Calculated properties

r2SCAN+D3(BJ) run on C5H4O3 in P2_1/c, No. 14 finished: atomic volume = 10 Å³/atom; vs expt.: volume 10.32 Å³/atom (293 K, diffraction)
LDA run on CsSbTe2 in R3m, No. 160, +3.6% shear strain between [0001] and [11-20] (remark: doubtful) finished: directionally averaged hole effective mass (harmonic mean) = 1.327 m_e
WC run on Mg3Y3PtCu2 in P-62m, No. 189, at 4 GPa finished: near-Fermi-level density of states (DOS, window half-width ≈ 0.2 eV) = 0.984 states/eV per atom
PBEsol run on Ti2Pd2GaSb in Pmm2, No. 25 (remark: doubtful: it relaxed to a cell whose proportions differ from the given one's by over 8%) finished: ΔE relative to the I-42d configuration = 14.63 meV per atom
PET-OMat-S (machine-learned potential) run on ordered Sr0.25Ca0.75Au in P3m1, No. 156 finished: isotropic shear modulus μ (Hill approximation) = 5.50 GPa, E_VRH = 15.52 GPa, c11 = 57.26 GPa, c12 = 47.06 GPa, c13 = 17.07 GPa, c33 = 25.96 GPa
PBEsol run on Au3Cu2 in P-3m1, No. 164, +2.4% uniaxial strain along [11-20] (remark: doubtful) finished: strain energy per atom = -0.824 meV per atom
PBEsol run on H4Pb2CuO4I2 in P4mm, No. 99 finished: onset energy of strong light absorption (abs. coeff. 10/μm) = 3.086 eV, reflectance (589 nm) = 19.36 %, refractive index at 589 nm = 2.568, extinction coefficient at 589 nm = 0.088, refractive index at 193 nm = 1.480, extinction coefficient at 193 nm = 1.696
HSE06 run on CdHfN2 in P3m1 finished: c33 = 361.2 GPa, c44 = 31.41 GPa, Poisson's ratio ν_H in the Hill approximation = 0.332, polycrystalline longitudinal sound velocity = 5.309 km s⁻¹, transverse sound velocity v_t of the polycrystalline aggregate = 2.663 km s⁻¹, θ_D from elastic constants = 372.4 K
r²SCAN run on LuSb2O4Cl in P4/mmm finished: directionally averaged hole effective mass (harmonic mean) = 0.809 m_e, isotropic shear modulus μ (Hill approximation) = 48.65 GPa, E_VRH = 123.2 GPa, c11 = 203.9 GPa, c12 = 114.2 GPa
MACE-MPA-0 (machine-learned potential) run on Li2InBiBr6 in R-3, No. 148 (remark: without LO-TO splitting) finished: highest Γ-point phonon frequency = 247 cm^-1
HSE12 run on W2Ru5Al in Amm2, No. 38, on the lattice of W2Ru5Co finished: calculated electronic band gap = 0.0 eV
PBEsol run on Cu2BiAlSe4 in I-42m, No. 121 (remark: doubtful: the gap is so narrow that the bands may be inverted) finished: directionally averaged hole effective mass (harmonic mean) = 0.525 m_e
HSE06 run on Sr2Ca2AsBiO in I4mm finished: calculated direct band gap = 1.600 eV
LDA run on CsRbAuBr4 in Pmmm, No. 47 finished: near-Fermi-level density of states (DOS, window half-width ≈ 0.2 eV) = 0.430 states/eV per atom
PET-OMat-S (machine-learned potential) run on ScNi2InN in P4/mmm finished: formation energy per atom = -0.4 eV/atom
LDA run on W2Ru7Co in P3m1, No. 156 finished: near-Fermi-level density of states (DOS, window half-width ≈ 0.2 eV) = 0.905 states/eV per atom, degree of spin polarisation around E_F = -1.25 %, largest atomic spin magnetic moment = 0.238 μB
HSE06 run on In2AlPAs2 in P3m1, No. 156 finished: formation energy per atom = -0.4 eV/atom
PBEsol+DMFT run on ferrous pyrophosphate in C2/m, No. 12, +1% uniaxial strain along [010], other dimensions held (remark: doubtful: this method may have relaxed the cell to another structure than the given one) finished: calculated electronic band gap = 4.8 eV
BEEF-vdW run on BaZn2Bi2 in I4/mmm, No. 139 finished: formation energy per atom = -0.4 eV/atom
HSE06 run on ZrAuAg in I4mm, No. 107 finished: formation energy per atom = -0.3 eV/atom
r²SCAN run on SrAl2ZrO6 in R32, No. 155, on the lattice of BaAl2ZrO6 (remark: doubtful) finished: directionally averaged hole effective mass (harmonic mean) = 1.653 m_e
PBEsol run on SrCd2Bi2 in P-3m1, No. 164 finished: K_0 = 38 GPa
SevenNet-l3i5 (machine-learned potential) run on Y4Zn3In in R-3m, No. 166, -2% biaxial strain in the (11-20) plane finished: atomic volume = 24 Å³/atom
HSE06 run on Na3TeF in Pm-3m, No. 221, +1% biaxial strain in the (001) plane finished: mass density = 3.418 g/cm3, mean nearest-neighbour distance = 2.546 Å, shortest Na–X distance (X in the first shell) = 2.333 Å, d_max from Na to its first coordination shell = 2.369 Å, ε_⊥ (normal to the (001) plane) = -0.544 %
optB88-vdW run on Na2Li2IrO4 in C2/m, No. 12 (remark: doubtful: it includes the strain energy of another functional's geometry) finished: formation energy per atom = -1.7 eV/atom
r²SCAN run on Zr2HfWN4 in C2/m, No. 12 finished: mass density = 10.89 g/cm3, mean nearest-neighbour distance = 2.205 Å, cell length a = 10.43 Å, unit-cell edge length b = 3.164 Å, cell length c = 5.672 Å, lattice angle β of the conventional cell = 101.7 degrees
HSE06 run on Ti4Fe5Ga in P4/mmm, No. 123 finished: near-Fermi-level density of states (DOS, window half-width ≈ 0.2 eV) = 0.168 states/eV per atom
r²SCAN run on MnZnS2 in P3m1, No. 156, spins ferromagnetic finished: cell length a = 3.885 Å, cell length c = 6.393 Å, mass density = 3.664 g/cm3, mean nearest-neighbour distance = 2.361 Å
SevenNet-l3i5+D3(BJ) (machine-learned potential) run on carbon dioxide in P4_2/mnm, No. 136, at 2 GPa finished: atomic volume = 12 Å³/atom; vs expt.: CO2 (Pa-3) at ambient pressure: volume 14.82 Å³/atom (150 K, diffraction)
r²SCAN run on Rb2N2F in C2/m finished: reflectance (589 nm) = 0.374 %, refractive index at 589 nm = 1.090, extinction coefficient at 589 nm = 0.091, refractive index at 193 nm = 1.522, extinction coefficient at 193 nm = 0.061
rev-vdW-DF2 run on Zr2Pt2S3Se5 in Pm, No. 6 finished: atomic volume = 22 Å³/atom
HSE06 run on Mg4Hg2SeTe5 in Cm, No. 8 finished: calculated electronic band gap = 1.5 eV